Calculated properties

When the BeCdSSe(112̄0) surface (space group R3m) (3.9 Å thick layer) is calculated with PBE0@PBE, the computed band gap is 4.50 eV.
When NbNi3 (Pmmn) is measured, the volume is 12.44 Å³/atom (diffraction). We ran PET-OMat-S (machine-learned potential) on δ-NbNi₃ and found that its volume is 12.4 Å³ per atom.
When Si substituting for B (site 6 of 8) in B8N7P (space group Pm) (6.25% Si) is calculated with PBEsol, the density of states within about 0.4 eV of the Fermi level is 0.055 states/eV per atom.
When ordered Sc₀.₂₅Ga₀.₂₅Al₀.₅N (space group Cm) is calculated with PBE, the volume is 11.9 Å³ per atom.
We ran SevenNet-l3i5 (machine-learned potential) on a neutral V_Sn center (site 2 of 3) in ordered Sn₂.₂₅Si₀.₇₅O₄ (space group C222) (28-atom supercell, referenced to the pure elements) and found that its defect formation energy is 2.41 eV.
In the lab, GeO2 (amorphous) shows a formation enthalpy of -128.4 kcal/mol (298 K). When beta-quartz GeO2 (space group P6222) is calculated with PBEsol, the energy of formation is -1.63 eV per atom.
We ran PBEsol on an O_C center (next to 6 Nb) in ZrNb₃C₄ (space group R3̄m) (1 out of 16) and found that its lattice constant a is 3.185 Å, its lattice constant c is 31.16 Å, its mean distance from the doped site to its 6 nearest neighbours is 2.332 Å and its change in volume per atom is 0.104 %.
We ran LDA on SiGe₂N₄ (space group P2₁/m) (remark: doubtful: it includes the strain energy of another functional's geometry) and found that its energy of mixing from Si3N4 and Ge3N4 in the P63/m structure is 6.689 meV/atom.
When a Sb_Nb center (site 2 of 2) in TaNb₂WO₈ (space group Cmm2) (12.5% Sb-doped) is calculated with r2SCAN, the density of states within about 0.4 eV of the Fermi level is 0.327 states/eV per atom.
We ran PBEsol on ordered Si₀.₃₇₅Ge₀.₆₂₅ (space group P4̄3m) and found that its computed band gap is 0.30 eV.
When a neutral Pt_Y center in Pt₂Y (space group Fd3̄m) (24-atom simulation cell) is calculated with LDA, the density of states within about 0.4 eV of the Fermi level is 0.580 states/eV per atom.
When a neutral V_S center (site 2 of 3) in ordered ZnS₀.₇₅Se₀.₂₅ (space group P3m1) (32-atom simulation cell) is calculated with r2SCAN, the computed widest gap near the Fermi level is 1.630 eV and the computed gap between filled and empty levels is 1.630 eV.
When a freestanding sheet of TaWSe₄ (space group C2/m) (3 layers thick) is calculated with r²SCAN+rVV10, the density of states within about 0.2 eV of the Fermi level is 0.492 states/eV per atom.
We ran r²SCAN+D3(BJ) on a Cl_Se center (site 2 of 3) in Sb₄SSe₃I₄ (space group Pm) (1 out of 6) (remark: doubtful: it includes the strain energy of another functional's geometry) and found that its substitution energy is 0.45 eV.
When the (010) surface of PtPd2Ni3Si3 (space group Amm2) (10.5 Å film) is calculated with PBEsol, the mean distance to the nearest neighbour is 2.325 Å, the distance between the film's outermost nuclei is 9.137 Å and the shortest distance between two atoms is 2.270 Å.
We ran SevenNet-0 (machine-learned potential) on ordered Zr₀.₅Ti₀.₅N (space group P6̄m2) and found that its volume is 10.9 Å³ per atom.
We ran PET-MAD-S 1.6 (machine-learned potential) on Na₃AgF₄ (space group Pm3̄m) and found that its transverse speed of sound in a polycrystal is 2.363 km/s and its elastic Debye temperature is 332.8 K.
When the Ti₂NbN₃(001) surface (space group I4/mmm) (12.8 Å thick layer) is calculated with PBEsol, the density of states within about 0.2 eV of the Fermi level is 0.471 states/eV per atom.
We ran MACE-MPA-0 (machine-learned potential) on a neutral Oᵢ center in TiNbC₂ (space group P4/mmm) (32-atom supercell, referenced to the pure elements) and found that its defect formation energy is 1.51 eV.
We ran PBE+D3(BJ) on a (001) film of BaAgO2 (about 9 Å thick (on the ordered crystal's own axes), with Mg for the outermost Ba) and found that its ionization potential is 5.09 eV.
We ran PBEsol on the FeCo₂(112̄0) surface (space group P3̄m1) (4.9 Å thick layer) and found that its surface energy is 2.80 J/m².
When a F_O center in CsAuO (space group I4/mmm) (8.33% F-doped) is calculated with r2SCAN, the computed widest gap near the Fermi level is 0.829 eV and the computed gap between filled and empty levels is 0.780 eV.
We ran PBEsol on the Bi₂O₂S(100) surface (space group I4/mmm) (5.7 Å thick layer) and found that its work function is 4.35 eV.
We ran PBE on Sb substituting for Mo (site 2 of 2) in WMoS2Se2 (space group Pm) (1 in 4) (remark: doubtful: the moment doesn't fit the electron count, so bands are partly filled on this k-mesh) and found that its net spin moment of the cell is 0.829 μB and its largest spin moment on one atom is 0.179 μB.
When the ordered In₀.₅Ga₀.₅Sb(112̄0) surface (space group P3m1) (11.1 Å thick layer) is calculated with r2SCAN (remark: doubtful: it includes the strain energy of another functional's geometry), the surface energy is 0.39 J/m².
We ran PBEsol on the (010) surface of RhWO2S2 (space group Cmmm) (8.0 Å film) and found that its work function is 5.47 eV.
When a neutral V_Al center (site 8 of 8) in ordered AlP₀.₃₇₅As₀.₆₂₅ (space group R3m) (48-atom simulation cell) is calculated with HSEsol (remark: doubtful: a missing or small moment may come from starting with too little spin, or none), the computed widest gap near the Fermi level is 0.659 eV, the computed gap between filled and empty levels is 0.000 eV, the net spin moment of the cell is 0.000 μB and the largest spin moment on one atom is 0.005 μB.
We ran SevenNet-0 (machine-learned potential) on the (001) surface of rutile VO2 (space group P42/mnm) (7.0 Å film) and found that its surface energy is 1.22 J/m².
We ran PBE+D3(BJ) on a neutral V_Sn center (site 4 of 4) in SnC (space group R3m) (32-atom simulation cell) and found that its density of states within about 0.4 eV of the Fermi level is 0.221 states/eV per atom.
We ran LDA on Al substituting for Hg in KHgAs (space group P63/mmc) (1 in 8) (remark: doubtful: it includes the strain energy of another functional's geometry) and found that its substitution energy is 0.27 eV.
Experimentally, In2O3 (R-3c) has a = 5.49, c = 14.52 Å (corundum type) and a density of 7.31 g/cm³ (rhombohedral, calculated from the unit cell). When corundum-type In2O3 (space group R-3c) is calculated with PBEsol, the lattice constant a is 5.507 Å, the lattice constant c is 14.52 Å, the density is 7.254 g/cm³, the mean distance to the nearest neighbour is 2.129 Å and the shortest distance between two atoms is 2.129 Å.
When a neutral Cu_Co center in CoCuAl₂ (space group P4/mmm) (32-atom supercell, referenced to the pure elements) is calculated with PBEsol, the defect formation energy is 0.83 eV.